DFT results

| compound | space group | system | lab value | method | cell volume per atom [Å³ per atom] |
|---|---|---|---|---|---|
| In2AgAsS2 | No. 119 | 1 GPa | - | PBEsol+D3 | 25 |
| Ca3NSb | P63/mmc | - | Ca3NSb (Pm-3m): volume = 22.87 Å³/atom (diffraction) | r2SCAN50 | 24 |
| Tl2SrP2 | No. 194 | - | - | LDA | 26 |
| V7Ge | No. 200 | - | - | r2SCAN+SOC | 13 |
| WTi2VC4 | Pmm2 | - | - | PBEsol | 10 |
| Al5Si | P-62m | - | - | PBEsol | 16 |
| InAg | No. 2 | - | - | r2SCAN | 21 |
| MoTa5CN5 | No. 156 | - | - | SevenNet-0 (machine-learned potential) | 11 |
| SnGe6Si | No. 156 | - | - | r2SCAN | 24 |
| Ni2YSiP | No. 107 | - | - | TM | 14 |
| L12 Rh3Zr | No. 221 | - | volume = 14.68 Å³/atom (diffraction) | PET-OMAD-S (machine-learned potential) | 15 |
| InAl3PSb3 | R3m | -3% uniaxial strain along [11-20] | - | AM05 | 28 |
| CuTiGe | I4/mmm | - | - | PBEsol | 14 |
| BaAg2P2 | I4/mmm | - | - | PET-OMAD-S (machine-learned potential) | 20 |
| ScInN2 | P3m1 | -3% uniaxial strain along [1-100] | - | AM05 | 15 |
| AgCa2 | No. 140 | - | - | r2SCAN+SOC | 31 |
| zircon-type lutetium vanadate | - | - | volume = 12.80 Å³/atom (298 K, diffraction) | PBEsol | 13 |
| NiPtIr2 | No. 119 | - | - | PBEsol | 13 |
| AlAuPd2 | No. 123 | - | - | r2SCAN | 15 |
| MgRuSc2 | No. 123 | 1.5 GPa | - | SCAN | 20 |
| AuNiAgIn | F222 | - | - | vdW-DF-cx | 16 |
| Sc2TeSe3 | No. 1 | under biaxial strain of -3% in the (010) plane | - | LDA | 23 |
| InAuRhY | No. 47 | - | - | HSE06 | 20 |
| SrMg2Sb2 | P-3m1 | - | volume = 29.96 Å³/atom (diffraction) | vdW-DF2 | 32 |
| B2 RuTi | No. 221 | -1.5% uniaxial strain parallel to [111] | unstrained RuTi (Pm-3m): volume = 14.47 Å³/atom (diffraction) | SevenNet-l3i5 (machine-learned potential) | 15 |
| CaAgZnSi2 | I-4m2 | - | - | HISS | 19 |
| Au7Pd2 | No. 162 | - | - | LDA | 16 |
| Sc2TaNbO8 | P-1 | - | - | r2SCAN | 12 |
| Li2KSb | No. 38 | - | - | LDA | 27 |
| trigermanium tetranitride | No. 220 | - | - | MS-PBEl | 11 |
| Pt2ZrMgSr | No. 119 | - | - | r2SCAN+SOC | 23 |
| TaNa3Se4 | No. 121 | 1.5 GPa | - | r2SCAN | 30 |